Calculated properties

* Ba₂ZrTiO₆ (P4/mmm, tetragonal): evGW0@PBEsol theoretical E_gap 3.92 eV; vs experiment: Ba2ZrTiO6 (alloy, Pm-3m): band gap = 3.3 eV (diffuse reflectance)
* Lu₂AsO₂ (I4/mmm, tetragonal): SOGGA electronic density of states near the Fermi level (within about 0.2 eV) 0.143 states/eV per atom